Calculated properties

Within HSE, substitutional In on the Tl site in TlHCl2 [P2_1/m] (1 in 8) is found to have a theoretical largest energy gap near the Fermi level of 3.883 eV and a theoretical energy of the lowest unoccupied state relative to the highest occupied state of 3.883 eV.
Substitutional Co on the Li site in LiCaGaN2 [P2_1/c] (25% Co) was studied in HSE12, where its theoretical largest energy gap near the Fermi level equals 2.157 eV, its theoretical energy of the lowest unoccupied state relative to the highest occupied state equals 2.157 eV, its total magnetization of the cell equals 2 μ_B and its maximum local spin moment equals 1.907 μ_B.
Within GAM, a neutral native Si interstitial in Ge11Si [R3] (48-atom cell) is found to have a theoretical largest energy gap near the Fermi level of 0.204 eV and a theoretical energy of the lowest unoccupied state relative to the highest occupied state of 0.000 eV.
Ag substituting for Bi in Bi2Ge3O9 [P63/m] (1 in 4) was studied in r2SCAN+rVV10, where its theoretical largest energy gap near the Fermi level equals 3.104 eV and its theoretical energy of the lowest unoccupied state relative to the highest occupied state equals 0.410 eV.
Within HISS, α-strontium metasilicate is found to have a theoretical largest energy gap near the Fermi level of 7.364 eV and a theoretical energy of the lowest unoccupied state relative to the highest occupied state of 7.364 eV.
A neutral As-on-I antisite defect in TeAsI [P2_1/m] (24-atom cell) was studied in vdW-DF3-opt1, where its theoretical largest energy gap near the Fermi level equals 1.016 eV and its theoretical energy of the lowest unoccupied state relative to the highest occupied state equals 0.000 eV.
Li2H2Zn2C2SeO7 [Cm] (close pair) was studied in HSE, where its theoretical largest energy gap near the Fermi level equals 3.197 eV, its theoretical energy of the lowest unoccupied state relative to the highest occupied state equals 3.197 eV and its pair association energy (negative favors association) equals -0.075 eV.
Sc substituting for La in LaCu3S3 [R-3] (1 in 4) was studied in r2SCAN+D3(BJ), where its theoretical largest energy gap near the Fermi level equals 1.304 eV and its theoretical energy of the lowest unoccupied state relative to the highest occupied state equals 1.304 eV.
Zr6Si2O15F [P1] (middle pair) was studied in HSE, where its theoretical largest energy gap near the Fermi level equals 4.289 eV, its theoretical energy of the lowest unoccupied state relative to the highest occupied state equals 0.955 eV, its total magnetization of the cell equals 0.000 μ_B, its maximum local spin moment equals 0.478 μ_B and its pair association energy (negative favors association) equals -0.136 eV.
Substitutional Ba on the K site (site 1 of 2) in FrK3Cl4 [Cmmm] (1 in 12) was studied in r2SCAN+D3(BJ)-ATM, where its theoretical largest energy gap near the Fermi level equals 5.188 eV and its theoretical energy of the lowest unoccupied state relative to the highest occupied state equals 0.000 eV.
In the lab, undoped HgS (P3221) shows a band gap of 2.0 eV. Within HSE, Mo substituting for Hg in cinnabar (HgS) [P3221] (1 in 12) (remark: doubtful: the moment doesn't fit the electron count, so bands are partly filled on this k-mesh) is found to have a theoretical largest energy gap near the Fermi level of 1.041 eV, a theoretical energy of the lowest unoccupied state relative to the highest occupied state of 0.000 eV, a total magnetization of the cell of 2.25 μ_B and a maximum local spin moment of 2.090 μ_B.
Within HSE, vacancy-ordered double perovskite potassium hexachlorotitanate [Fm-3m] is found to have a theoretical largest energy gap near the Fermi level of 3.430 eV and a theoretical energy of the lowest unoccupied state relative to the highest occupied state of 3.430 eV.